DFT results

When AsSeBr (P3m1) is calculated with r²SCAN+rVV10, the volume is 25.7 Å³/atom.
In the lab, C14H10N4O4 (P-1) at ambient pressure shows a volume of 10.53 Å³/atom (298 K, diffraction). We ran HSE06+D3 on C14H10N4O4 (P-1) (at 1 GPa) and found that its volume is 9.8 Å³/atom.
When Ba$_2$BiTaO$_6$ (C2/m) (under uniaxial strain of +2% in the [100] direction) is calculated with rev-vdW-DF2, the volume is 16.3 Å³/atom.
We ran PBEsol on SiGeS$_4$ (I$\bar{4}$) and found that its volume is 22.5 Å³/atom.